Measurements on Mg3Sb2 (P-3m1) find a shear modulus of 15.7 GPa (resonant ultrasound spectroscopy) and a Young's modulus of 41 GPa (approximate value).
Task: estimate the r2SCAN+rVV10 result for trigonal Mg₃Sb₂ (P-3m1, no. 164).
Answer: G-modulus 21 GPa and elastic modulus 54 GPa

Q: What does DFT-r2SCAN give for rhombohedral Mo₄Ti₃C₇ (R3, no. 146)?
A: The G-modulus is 173 GPa and the elastic modulus is 436 GPa.

Task: estimate the DFT-r2SCAN result for RuO(OH) (Pmn21).
Answer: G-modulus 85 GPa and elastic modulus 223 GPa

Task: estimate the r2SCAN+U result for rhombohedral V₄Ta₂O₉ (R-3c, no. 167).
Answer: G-modulus 101 GPa and elastic modulus 259 GPa

Q: What does DFT-PBEsol give for monoclinic V₃Na₈KO₃S₉ (Cc, no. 9)?
A: The G-modulus is 11 GPa and the elastic modulus is 30 GPa.

Q: What does DFT-r2SCAN give for tetragonal Bi₈Sn₂CuIr₄Co₅Zr₁₀ (P-4, no. 81)?
A: The G-modulus is 65 GPa and the elastic modulus is 168 GPa.

Q: What does DFT-r2SCAN give for Eu2Ag7Zn2In8 (C2/m)?
A: The G-modulus is 27 GPa and the elastic modulus is 72 GPa.

Task: estimate the r2SCAN+rVV10 result for monoclinic In₄Te₇Se₃ (Pm, no. 6).
Answer: G-modulus 17 GPa and elastic modulus 42 GPa

Q: What does DFT-r2SCAN give for antifluorite Li2Te (Fm-3m)?
A: The G-modulus is 20 GPa and the elastic modulus is 48 GPa.

Q: What does r2SCAN+U give for tetragonal FeAsO₄ (I4₁md, no. 109)?
A: The G-modulus is 105 GPa and the elastic modulus is 269 GPa.

Q: What does r2SCAN+U give for rhombohedral NbFeCd₂O₆ (R3, no. 146)?
A: The G-modulus is 72 GPa and the elastic modulus is 187 GPa.

Q: What does DFT-r2SCAN give for orthorhombic Tc₃MoZr₂ (Cmcm, no. 63)?
A: The G-modulus is 41.8 GPa and the elastic modulus is 118 GPa.